## 1T-TaTe2 (P-3m1), (0001) surface
r²SCAN+rVV10 results
surface energy σ: 0.19 J/m2

## CuNi3La3 (Cmcm)
r2SCAN results
calculated band gap: 0.00 eV

## AgCu2GeTe4 (I-42m)
r²SCAN+rVV10 results
net magnetization: 0.00 μB/atom

## ZnCN2 (I-4m2)
r²SCAN+rVV10 results
calculated band gap: 3.17 eV
lab value: ZnCN2 (I-42d): band gap 4.32 eV (indirect gap)

## Ni9Ti2Zr (R-3m)
r2SCAN results
enthalpy of formation: -0.44 eV/atom

## OsYB4 (0 4 1) (Pbam)
r²SCAN+rVV10 results
surface energy σ: 2.55 J/m2

## WTiSi (10-10) (P-62m)
r2SCAN results
work function: 4.36 eV

## cubic BaTiO3 (Pm-3m), (211) surface
HSE06, as a correction to r²SCAN+rVV10 results
remark: the crystal distorts in a learned potential
IP (HSE06): 6.84 eV
electron affinity χ calculated with HSE06: 3.59 eV
lab value: BaTiO3 (phase not stated): electron affinity 3.82 eV (conduction band minimum relative to vacuum)

## cubic pyrochlore Y2Ge2O7 (2 1 1)
r²SCAN+rVV10 results
E_vac − E_CBM (semilocal DFT): 2.73 eV
ionisation energy I at the semilocal level: 6.90 eV

## MgCu2SiSe3S (Pmn2_1)
r²SCAN+rVV10 results
enthalpy of formation: -0.68 eV/atom

## Be2TeSe (I-42d)
HSE06 with spin-orbit coupling results
E_g,dir − E_g (HSE06+SOC): 0.00 eV
E_g(HSE06) − E_g(HSE06+SOC): 0.21 eV

## Sc4C3 (I-43d), start: r²SCAN
G0W0@r²SCAN results
smallest direct quasiparticle gap from G0W0 on top of r2SCAN: 1.04 eV
direct QP gap minus fundamental QP gap (G_0W_0 from r2SCAN): 0.00 eV

## BiCu16Al15Se16S16 (C2), (20-3) surface
r2SCAN results
surface energy σ: 0.49 J/m2

## ErInTe2 (R-3m)
r²SCAN+rVV10 results
bulk modulus K: 35 GPa

## HfSrN2 (P4/nmm)
HSE06 results
calculated smallest direct gap: 2.60 eV
calculated fundamental gap including spin–orbit effects: 2.52 eV

## Zr2Hf3N4 (1 0 1) (C2/m)
r2SCAN results
remark: on (101), next to Zr
DFT-r2SCAN reaction barrier for H2 dissociation starting from the free molecule and clean surface: 0.02 eV
dissociation barrier of adsorbed H2 (r2SCAN): 0.20 eV
TS energy for H2 bond scission calculated with the r2SCAN meta-GGA: 0.02 eV
r²SCAN co-adsorption energy of adjacent H2 fragments: -1.47 eV